SrAg2Se2 (P-3m1); DFT-LDA; hole eff. mass (directional harmonic avg.): 0.151 m_0
ZnSiPSb (Cc), +0.75% biaxial strain in the (001) plane; r²SCAN; energy difference ΔE with respect to the unstrained lattice: 0.898 meV atom⁻¹; mean in-plane stress σ_∥ (positive = tensile): 0.832 GPa
cristobalite-type aluminium orthophosphate (I-4), -1% biaxial strain in the (001) plane; GGA-PBEsol; energy difference ΔE with respect to the unstrained lattice: 0.408 meV atom⁻¹; mean in-plane stress σ_∥ (positive = tensile): -0.328 GPa
Al3BP3As (Pmm2); DFT-LDA; mean atomic volume: 18.2 A^3/atom
BaSr2CaSe4 (Cmmm), -0.75% biaxial strain in the (010) plane; r²SCAN; distance from Sr to its farthest first-shell neighbor: 3.154 angstrom; strain along the (010) plane normal: 0.251 %
Pb4CdSTe4 (R3m); GGA-PBEsol; mean atomic volume: 30.4 A^3/atom
CoSnO2 (P63/mmc); HSE; bulk modulus B: 171 GPa
La2PtPdP2 (P-6m2); GGA-PBEsol (remark: without LO-TO splitting); maximum zone-center phonon frequency (no LO-TO splitting): 291 cm⁻¹
Ta2AsPO10 (P-4m2); DFT-LDA (remark: doubtful: it includes the strain energy of another functional's geometry); mixing enthalpy with respect to P4/nmm TaPO5 and P4/nmm TaAsO5: 11.47 meV atom⁻¹
Cd2Zr3O8 (C2/m), -2.4% uniaxial strain along [001], other dimensions held; HSE; calculated lowest direct band-gap energy E_dir: 5.129 eV
ScYN2 (Pmmn); TASK (remark: doubtful); electron effective mass: 0.27 m_0
K2TlCl3 (Immm), +1% biaxial strain in the (100) plane; DFT-LDA (remark: without LO-TO splitting); maximum zone-center phonon frequency (no LO-TO splitting): 165 cm⁻¹
LiOsF6 (P312); BLYP; calculated band gap: 1.10 eV
ordered In0.5Ga0.5Sb (R3m); GGA-PBEsol; ΔH_f: -0.08 eV/atom
ordered Hg0.25Zn0.75Se0.75Te0.25 (P3m1); GGA-PBEsol; lowest Γ-point phonon frequency excluding acoustic modes (imaginary reported as negative): 19.49 cm⁻¹
AlGeTe3 (P-31m); optPBE-vdW; ΔH_f: -0.25 eV/atom
Ca2BiCl (R-3m); optB88-vdW; hole eff. mass (directional harmonic avg.): 0.274 m_0; Hill shear modulus: 12.15 GPa; VRH Young's modulus: 31.79 GPa; C11: 51.89 GPa; C12: 24.28 GPa
Fe6Co3SiGe2 (C2/m); r²SCAN; mean interatomic distance between germanium and its 12 nearest neighbouring atoms: 2.573 angstrom; mean interatomic distance between silicon and its 12 nearest neighbouring atoms: 2.551 angstrom
Rb4OBrI (I4mm); SevenNet-0 (machine-learned potential); lowest Γ-point phonon frequency excluding acoustic modes (imaginary reported as negative): 29.54 cm⁻¹
delafossite CuAlO2 (R-3m), -3% biaxial strain in the (11-20) plane, other dimensions held; mTASK; calculated lowest direct band-gap energy E_dir: 3.230 eV
CaMg2SeS2 (Immm); r²SCAN; calculated band gap: 3.41 eV
Ga2Te5 (I4/m); vdW-DF3-opt1; calculated lowest direct band-gap energy E_dir: 1.018 eV [measured: Ga2Te5 (I4/m): smallest direct gap 1.36 eV (film, optical absorption corrected for scattering)]
RuRhZnSn (F-43m); GGA-PBEsol; ΔH_f: -0.31 eV/atom
α-yttrium trialuminide; GGA-PBEsol (remark: doubtful); near-Fermi-level density of states (DOS, window half-width ≈ 0.2 eV): 0.340 states/eV per atom